First-principles data

According to r2SCAN, TaV2C (P4/nmm) has a maximum local magnetic moment of 0.74 Bohr magnetons, a saturation magnetisation μ_0M_s of 0.00 T, an absolute DOS spin polarization at E$_{F}$ of 0.00 % and a ferromagnetic stabilization energy relative to the lowest competing magnetic order of -17 meV per magnetic atom.

According to r2SCAN, AgHgF$_{6}$ (P$\bar{1}$) has a maximum local magnetic moment of 0.35 Bohr magnetons, a saturation magnetisation μ_0M_s of 0.00 T and a ferromagnetic stabilization energy relative to the lowest competing magnetic order of -16 meV per magnetic atom.

According to r2SCAN, FeCo$_{5}$Ga$_{2}$ (R$\bar{3}$m) has a maximum local magnetic moment of 3.04 Bohr magnetons, a saturation magnetisation μ_0M_s of 1.37 T, an absolute DOS spin polarization at E$_{F}$ of 14 % and a ferromagnetic stabilization energy relative to the lowest competing magnetic order of 111 meV per magnetic atom.

According to r2SCAN, LiBa2RuO6 (Fm-3m) has a maximum local magnetic moment of 0.55 Bohr magnetons, a saturation magnetisation μ_0M_s of 0.09 T, an absolute DOS spin polarization at E$_{F}$ of 96 % and a ferromagnetic stabilization energy relative to the lowest competing magnetic order of 16 meV per magnetic atom.

At the r²SCAN+rVV10 level, MnTa4S8 (P63/mmc) shows a maximum local magnetic moment of 4.04 Bohr magnetons, a saturation magnetisation μ_0M_s of 0.19 T, an absolute DOS spin polarization at E$_{F}$ of 20 % and a ferromagnetic stabilization energy relative to the lowest competing magnetic order of 11 meV per magnetic atom. Experiment gives Mn0.25TaS2 (alloy) an ordered moment of 4.2 μB (for Mn, 4.2 K).

According to r²SCAN+U, CaNiCrO(PO$_{4}$)$_{2}$ (Pnma) has a maximum local magnetic moment of 1.72 Bohr magnetons, a saturation magnetisation μ_0M_s of 0.00 T and a ferromagnetic stabilization energy relative to the lowest competing magnetic order of -65 meV per magnetic atom.

According to r2SCAN, Sr$_{2}$CuFeO$_{3}$S (P4/nmm) has a maximum local magnetic moment of 3.61 Bohr magnetons, a saturation magnetisation μ_0M_s of 0.00 T and a ferromagnetic stabilization energy relative to the lowest competing magnetic order of -260 meV per magnetic atom. When it is measured, the ordered moment is 3.42 μB (for Fe, 1.5 K, neutron powder diffraction).

According to r²SCAN+U, brownmillerite Sr$_{2}$Fe$_{2}$O$_{5}$ (Ima2) has a maximum local magnetic moment of 3.89 Bohr magnetons, a saturation magnetisation μ_0M_s of 0.00 T and a ferromagnetic stabilization energy relative to the lowest competing magnetic order of -238 meV per magnetic atom. Measurements on Sr2Fe2O5 (Pnma) find an ordered moment of 4.5 μB (for Fe, 77 K).

According to r2SCAN, Sc4Zn (C2/m) has a maximum local magnetic moment of 0.34 Bohr magnetons, a saturation magnetisation μ_0M_s of 0.00 T, an absolute DOS spin polarization at E$_{F}$ of 0.00 % and a ferromagnetic stabilization energy relative to the lowest competing magnetic order of -9 meV per magnetic atom.

According to r2SCAN, Cr$_{8}$Ru (R$\bar{3}$) has a maximum local magnetic moment of 2.46 Bohr magnetons, a saturation magnetisation μ_0M_s of 0.00 T, an absolute DOS spin polarization at E$_{F}$ of 0.00 % and a ferromagnetic stabilization energy relative to the lowest competing magnetic order of -272 meV per magnetic atom.

At the r2SCAN level, Y$_{2}$S (P4/nmm) shows a maximum local magnetic moment of 0.12 Bohr magnetons, a saturation magnetisation μ_0M_s of 0.00 T, an absolute DOS spin polarization at E$_{F}$ of 0.00 % and a ferromagnetic stabilization energy relative to the lowest competing magnetic order of -7 meV per magnetic atom.

At the r2SCAN level, Ti$_{8}$O$_{13}$ (P$\bar{1}$) (remark: the magnetic order is undecided) shows a maximum local magnetic moment of 0.44 Bohr magnetons, a saturation magnetisation μ_0M_s of 0.00 T, an absolute DOS spin polarization at E$_{F}$ of 85 % and a ferromagnetic stabilization energy relative to the lowest competing magnetic order of -3 meV per magnetic atom.

At the r2SCAN level, TcNi6Ga (P4/mmm) shows a maximum local magnetic moment of 0.95 Bohr magnetons, a saturation magnetisation μ_0M_s of 0.27 T, an absolute DOS spin polarization at E$_{F}$ of 40 % and a ferromagnetic stabilization energy relative to the lowest competing magnetic order of 23 meV per magnetic atom.

According to r²SCAN+rVV10, YSc$_{2}$Te (Cmcm) (remark: the magnetic order is undecided) has a maximum local magnetic moment of 0.20 Bohr magnetons, a saturation magnetisation μ_0M_s of 0.11 T and an absolute DOS spin polarization at E$_{F}$ of 6 %.

According to r2SCAN, Mn2AlSi2 (C2/m) has a maximum local magnetic moment of 2.02 Bohr magnetons, a saturation magnetisation μ_0M_s of 0.71 T and an absolute DOS spin polarization at E$_{F}$ of 27 %.

At the r²SCAN+U level, AgMn$_{2}$(PO$_{4}$)$_{2}$ (P$\bar{1}$) shows a maximum local magnetic moment of 4.13 Bohr magnetons, a saturation magnetisation μ_0M_s of 0.64 T and a ferromagnetic stabilization energy relative to the lowest competing magnetic order of 3 meV per magnetic atom.

At the r2SCAN level, MgCoZn (Imma) (remark: the magnetic order is undecided) shows a maximum local magnetic moment of 1.40 Bohr magnetons, a saturation magnetisation μ_0M_s of 0.30 T, an absolute DOS spin polarization at E$_{F}$ of 15 % and a ferromagnetic stabilization energy relative to the lowest competing magnetic order of -1 meV per magnetic atom.

According to r²SCAN+U, LiCoPO4 (Cc) has a maximum local magnetic moment of 2.54 Bohr magnetons, a saturation magnetisation μ_0M_s of 0.00 T and a ferromagnetic stabilization energy relative to the lowest competing magnetic order of -1 meV per magnetic atom. As measured, LiCoPO4 (Pnma) has an ordered moment of 3.54 μB (for Co, at a low temperature, by neutron diffraction, on a single crystal). As measured, LiCoPO4 (olivine, orthorhombic, Pnma) has a saturation moment per atom of 0.5143 μB (along b, pulsed-field magnetization).

According to r2SCAN, vanadium antimonate (VSbO$_{4}$) (I4$_{1}$md) has a maximum local magnetic moment of 1.51 Bohr magnetons, a saturation magnetisation μ_0M_s of 0.35 T and a ferromagnetic stabilization energy relative to the lowest competing magnetic order of 2 meV per magnetic atom.

At the r2SCAN level, Nd$_{2}$Mn$_{3}$Cu$_{9}$As$_{7}$ (P$\bar{6}$) (remark: 4f moments left out; the magnetic order is undecided) shows a maximum local magnetic moment of 4.12 Bohr magnetons, a saturation magnetisation μ_0M_s of 0.17 T, an absolute DOS spin polarization at E$_{F}$ of 6 % and a ferromagnetic stabilization energy relative to the lowest competing magnetic order of -108 meV per magnetic atom.

At the r2SCAN level, Ti$_{4}$MoCo$_{3}$ (P4/mmm) shows a maximum local magnetic moment of 1.32 Bohr magnetons, a saturation magnetisation μ_0M_s of 0.14 T, an absolute DOS spin polarization at E$_{F}$ of 47 % and a ferromagnetic stabilization energy relative to the lowest competing magnetic order of 32 meV per magnetic atom.

At the r2SCAN level, FeSb$_{3}$O$_{7}$ (C222$_{1}$) shows a maximum local magnetic moment of 3.79 Bohr magnetons, a saturation magnetisation μ_0M_s of 0.00 T and a ferromagnetic stabilization energy relative to the lowest competing magnetic order of -105 meV per magnetic atom.

At the r²SCAN+rVV10 level, CuMn$_{3}$Br$_{8}$ (C2/m) (remark: the magnetic order is undecided) shows a maximum local magnetic moment of 4.45 Bohr magnetons, a saturation magnetisation μ_0M_s of 0.22 T and a ferromagnetic stabilization energy relative to the lowest competing magnetic order of -8 meV per magnetic atom.

At the HSE06 level, Na$_{2}$CuFeO$_{4}$ (P2/m) (remark: the magnetic order is undecided) shows a maximum local magnetic moment of 4.05 Bohr magnetons, a saturation magnetisation μ_0M_s of 0.00 T and a ferromagnetic stabilization energy relative to the lowest competing magnetic order of -1 meV per magnetic atom.